Computed values

| Crystal | Symmetry | System | Method | Remark | Result | lab value |
|---|---|---|---|---|---|---|
| Zr6NiTe2 | P-62m | -0.8% biaxial strain in the (10-10) plane | DFT-LDA | - | average volume per atom 20.0 A^3/atom | - |
| hexagonal MgCsBr3 | #194 | on the lattice of CsCdBr3 | PBE+D3(BJ) | - | calculated band gap 4.04 eV | - |
| wurtzite GaN | - | - | PBE+D3(BJ)-ATM | without LO-TO splitting | top zone-centre optical mode 672 cm^-1 | highest zone-centre phonon 692 cm⁻¹ (300 K, inelastic x-ray scattering) |
| Pb4Bi2S5Te2 | R-3m | - | DFT-LDA | - | average volume per atom 27.1 A^3/atom | - |